Calculations on ZnSnO3 (space group R3c) (+2% biaxial strain in the (0001) plane) with DFT-LDA (remark: doubtful) yield a mean high-frequency relative permittivity of 5.501 and a long-wavelength refractive index n_∞ averaged over polarisation directions of 2.345.
With GGA-PBE, we obtain for β-Li3N (space group P63/mmc) (+2.25% biaxial strain in the (10-10) plane) a mean high-frequency relative permittivity of 5.411 and a long-wavelength refractive index n_∞ averaged over polarisation directions of 2.326. In experiments on unstrained Li3N (P6/mmm), the refractive index is 2.12 (at 589 nm, only one index listed).
Calculations on stannic oxide (space group No. 227) with GGA-PBEsol yield a mean high-frequency relative permittivity of 2.822, a long-wavelength refractive index n_∞ averaged over polarisation directions of 1.680 and a birefringence (n_e − n_o) of 0.000. Experimentally, SnO2 (P42/mnm) has a refractive index of 1.997 (at 589 nm). Experimentally, SnO2 (cassiterite (tetragonal), P42/mnm) has a size of the birefringence of 0.096. Experimentally, SnO2 (rutile, P42/mnm) has an electronic permittivity of 3.9.
With GGA-PBEsol, we obtain for MgZn3O4 (space group P3m1) (-3% uniaxial strain along [0001]) (remark: doubtful) a mean high-frequency relative permittivity of 4.410 and a long-wavelength refractive index n_∞ averaged over polarisation directions of 2.100.
With GGA-PBEsol, we obtain for Cd₅MgS₅Se (space group No. 157) (remark: doubtful) a mean high-frequency relative permittivity of 5.961 and a long-wavelength refractive index n_∞ averaged over polarisation directions of 2.441.
With GGA-PBE, we obtain for layered lithium cobaltate ((0001)-plane biaxial strain: +3%) (remark: doubtful) a mean high-frequency relative permittivity of 9.107 and a long-wavelength refractive index n_∞ averaged over polarisation directions of 3.018.
With PBE+D3(BJ), we obtain for HfPtS4 (space group P2/m) (+2.4% biaxial strain in the (100) plane) (remark: doubtful) a mean high-frequency relative permittivity of 12.38 and a long-wavelength refractive index n_∞ averaged over polarisation directions of 3.519.
Calculations on GaAl2PAs2 (space group P3m1) with GGA-PBE (remark: doubtful) yield a mean high-frequency relative permittivity of 10.19.
With GGA-PBE, we obtain for Zn₂TeSe (space group No. 115) ((100)-plane biaxial strain: -1%) (remark: doubtful) a mean high-frequency relative permittivity of 8.339.
Calculations on Mo₂Se₃Te (space group No. 156) ((0001)-plane biaxial strain: -1%) with PBE+D3(BJ) (remark: doubtful) yield a mean high-frequency relative permittivity of 15.67 and a long-wavelength refractive index n_∞ averaged over polarisation directions of 3.959.
With PW91, we obtain for half-Heusler HfPtGe (space group F-43m) (remark: doubtful) a mean high-frequency relative permittivity of 17.78 and a long-wavelength refractive index n_∞ averaged over polarisation directions of 4.216.
Calculations on GeSiO₄ (space group No. 65) (uniaxial strain ε = +2.4% along [001]) with PBE+D3(BJ) yield a mean high-frequency relative permittivity of 3.932.
Calculations on Ca₃CdO₄ (space group No. 65) (uniaxial strain ε = -1.5% along [100]) with PBE+D3(BJ) yield a mean high-frequency relative permittivity of 4.220 and a long-wavelength refractive index n_∞ averaged over polarisation directions of 2.054.
Calculations on Y₂InAlN₄ (space group No. 156) with GGA-PBEsol (remark: doubtful) yield a mean high-frequency relative permittivity of 6.965.
With GGA-PBEsol, we obtain for ZrSiC₂ (space group No. 160) (ε_biax = +3.6% in the (0001) plane, all other strains zero) (remark: doubtful) a mean high-frequency relative permittivity of 13.85 and a long-wavelength refractive index n_∞ averaged over polarisation directions of 3.721.
With GGA-PBE, we obtain for w-BN (space group P63mc) (+1% uniaxial strain along [11-20]) a mean high-frequency relative permittivity of 4.607. Experiment gives unstrained BN (phase not stated) an electronic permittivity of 4.5 (optical dielectric constant).
Calculations on Cd₃ZnSe₄ (space group No. 6) with GGA-PBEsol (remark: doubtful) yield a mean high-frequency relative permittivity of 8.714 and a long-wavelength refractive index n_∞ averaged over polarisation directions of 2.952.
With r2SCAN meta-GGA, we obtain for hafnium monocarbide (space group No. 186) ((0001)-plane biaxial strain: -1.5%) (remark: doubtful) a mean high-frequency relative permittivity of 11.94.
With DFT-LDA, we obtain for NaTaSO₂ (space group No. 123) (remark: doubtful) a mean high-frequency relative permittivity of 8.926 and a long-wavelength refractive index n_∞ averaged over polarisation directions of 2.988.
With AM05, we obtain for 4H-SiC (space group P63mc) (at 6 GPa) a mean high-frequency relative permittivity of 7.129. Measurements on SiC (4-layer polytype, P63mc) at ambient pressure find an electronic permittivity of 6.78 (along c, fit to measured refractive indices).
With GGA-PBE, we obtain for InAl2N3 (space group P3m1) (remark: doubtful) a mean high-frequency relative permittivity of 5.771.
With DFT-LDA, we obtain for CdI2-type hafnium disulphide a mean high-frequency relative permittivity of 9.720 and a long-wavelength refractive index n_∞ averaged over polarisation directions of 3.118. When it is measured, the electronic permittivity is 6.2 (in the basal plane) and the refractive index is 2.49.
Calculations on Ti₂N₂O (space group No. 36) with GGA-PBE yield a mean high-frequency relative permittivity of 5.993 and a long-wavelength refractive index n_∞ averaged over polarisation directions of 2.448.
Calculations on BaAuTeF (space group P4/nmm) with GGA-PBEsol (remark: doubtful) yield a mean high-frequency relative permittivity of 8.992 and a long-wavelength refractive index n_∞ averaged over polarisation directions of 2.999.
With GGA-PBE, we obtain for BAlP2 (space group P-4m2) (remark: doubtful) a mean high-frequency relative permittivity of 9.882.
With GGA-PBE, we obtain for Ga4AlAs5 (space group I-4m2) (on the lattice of Ga4AlP5) (remark: doubtful) a mean high-frequency relative permittivity of 11.31 and a long-wavelength refractive index n_∞ averaged over polarisation directions of 3.363.
Calculations on O1-NiO2 (space group P-3m1) (+1% biaxial strain in the (0001) plane) with PBE+D3(BJ) (remark: doubtful) yield a mean high-frequency relative permittivity of 13.64.
With DFT-LDA, we obtain for Rb4Br3Cl (space group Im-3m) (on the lattice of Cs4Br3Cl) a mean high-frequency relative permittivity of 2.791, a long-wavelength refractive index n_∞ averaged over polarisation directions of 1.671 and a birefringence (n_e − n_o) of 0.000.
With GGA-PBEsol, we obtain for rock-salt NaBr (space group Fm-3m) (at 8 GPa) a mean high-frequency relative permittivity of 3.211, a long-wavelength refractive index n_∞ averaged over polarisation directions of 1.792 and a birefringence (n_e − n_o) of 0.000. Measurements on NaBr (NaCl structure, Fm-3m) at ambient pressure find an electronic permittivity of 2.62 (square of refractive index). Measurements on NaBr (NaCl type, Fm-3m) at ambient pressure find a refractive index of 1.641 (at 589 nm, 291 K).
Calculations on Tl3AsSe3 (space group R3m) (+1% biaxial strain in the (10-10) plane) with GGA-PBE (remark: doubtful) yield a mean high-frequency relative permittivity of 10.24 and a long-wavelength refractive index n_∞ averaged over polarisation directions of 3.200. In the lab, unstrained Tl3AsSe3 (R3m) shows a refractive index of 3.15 (single crystal, at 3390 nm, light polarised perpendicular to [100]).
With GGA-PBE, we obtain for potassium tantalum oxide (space group No. 221) (-4.5% [111] uniaxial strain, lateral dimensions fixed) a mean high-frequency relative permittivity of 5.423, a long-wavelength refractive index n_∞ averaged over polarisation directions of 2.329 and a birefringence (n_e − n_o) of -0.037. In the lab, unstrained KTaO3 (Pm-3m) shows an electronic permittivity of 4.592. In the lab, unstrained KTaO3 (cubic, Pm-3m) shows a refractive index of 2.24 (single crystal, at 623 nm).
Calculations on wurtzite ZnTe (space group P63mc) with GGA-PBEsol (remark: doubtful) yield a mean high-frequency relative permittivity of 8.746 and a long-wavelength refractive index n_∞ averaged over polarisation directions of 2.957. Experiment gives ZnTe (cubic, point group -43m, F-43m) a refractive index of 3.06 (single crystal, at 589 nm). Experiment gives ZnTe (zincblende, F-43m) an electronic permittivity of 7.3.